Simulation summary

When Al₂InAg₃Se₆ (#82) is calculated with M06-SX, the theoretical E_gap is 1.98 eV.
In the lab, Cu2O (Pn-3m) shows a volume of 12.97 Å³/atom (diffraction). When Cu₂O (#63) is calculated with PET-OMat-S (machine-learned potential), the mean atomic volume is 13.4 Å³ per atom.
When PdLaAs (#109) is calculated with DFT (r2SCAN), the ΔHf is -1.36 eV atom⁻¹.
We ran PET-OMat-S (machine-learned potential) on Mn₄TiZr (#216) and found that its frequency of the lowest Γ-point optical mode (negative values denote imaginary frequencies) is 154.6 cm^-1.
We ran hybrid DFT (HSE06) on TlAgSe (#62) and found that its theoretical E_gap is 1.19 eV.
We ran optB88-vdW on AlLiCs₂F₆ (#164) and found that its ΔHf is -3.53 eV atom⁻¹.
When NiWTi₂ (#225) (+1.5% uniaxial strain along [001]) is calculated with hybrid DFT (HSE06), the mean atomic volume is 14.6 Å³ per atom.
When CuIr₂Ba (#160) (-3.6% biaxial strain in the (0001) plane, other dimensions held) is calculated with PET-OMat-S (machine-learned potential), the frequency of the lowest Γ-point optical mode (negative values denote imaginary frequencies) is 63.62 cm^-1.
When CdCN₂ (#166) (+2.4% shear strain between [11-20] and [1-100]) is calculated with DFT (r2SCAN), the mean nearest-neighbour distance is 1.511 Å, the shortest N–X distance (X in the first shell) is 1.228 Å and the longest N–neighbour distance in the first coordination sphere is 1.228 Å.
When InAl5As3Sb3 (P3m1) (-1.5% biaxial strain in the (11-20) plane) is calculated with hybrid DFT (HSE06), the a-axis lattice constant is 4.203 Å, the lattice parameter c is 20.49 Å, the mass per unit volume is 4.393 g/cm3, the mean nearest-neighbour distance is 2.527 Å, the shortest Sb–X distance (X in the first shell) is 2.603 Å and the longest Sb–neighbour distance in the first coordination sphere is 2.638 Å.
When Ca2In4SO7 (R3m) is calculated with r2SCAN+D3(BJ)-ATM, the mean atomic volume is 14.9 Å³ per atom.
When Ca2AlCoO5 (P1) is calculated with hybrid DFT (HSE06) (remark: not the ground state; doubtful: it includes the strain energy of another functional's geometry), the energy of mixing ΔE_mix (reference states: Ca₂Al₂O₅ and Ca₂Co₂O₅, both in space group Ima2) is -4.717 meV per atom.
When LuBa₂O₃F (#129) is calculated with hybrid DFT (HSE06), the Debye temperature (elastic) is 309.5 K.
When ZrSn3S7Se (P3m1) (+3.38% shear strain between [11-20] and [1-100]) is calculated with r2SCAN50, the theoretical E_gap is 3.69 eV.
When Sn5S3Se2 (Immm) is calculated with DFT-PBEsol, the frequency of the lowest Γ-point optical mode (negative values denote imaginary frequencies) is -41.02 cm^-1.
We ran hybrid DFT (HSE06) on FeLiCl₆ (#2) and found that its largest on-site spin moment is 3.100 Bohr magnetons.
We ran BEEF-vdW on K₂GeSeTe (#11) and found that its ΔHf is -0.79 eV atom⁻¹.
We ran DFT (r2SCAN) on InRh₂Mg (#123) and found that its ΔHf is -0.59 eV atom⁻¹.
When Sn₇ZrO₁₆ (#1) is calculated with rigid-ion Morse (force field) (remark: doubtful: the reference from which the result counts may be unsound), the energy of mixing ΔE_mix (reference states: ZrO₂ and SnO₂, both in space group Pbca) is 6.807 meV per atom.
We ran DFT-PBEsol on In₂CdSiAs₄ (#121) and found that its ΔHf is -0.14 eV atom⁻¹.
We ran DFT (r2SCAN) on CuAl2-type Fe₂B and found that its frequency of the lowest Γ-point optical mode (negative values denote imaginary frequencies) is -145.3 cm^-1.
When SnCd₂Mg (#123) is calculated with DFT-PBEsol, the frequency of the lowest Γ-point optical mode (negative values denote imaginary frequencies) is 62.30 cm^-1.
We ran DFT (r2SCAN) on MgHf2C (R-3m) and found that its mean atomic volume is 18.0 Å³ per atom.
We ran PBEsol+DMFT on Ni₃Se₅O (#146) and found that its theoretical E_gap is 0.00 eV.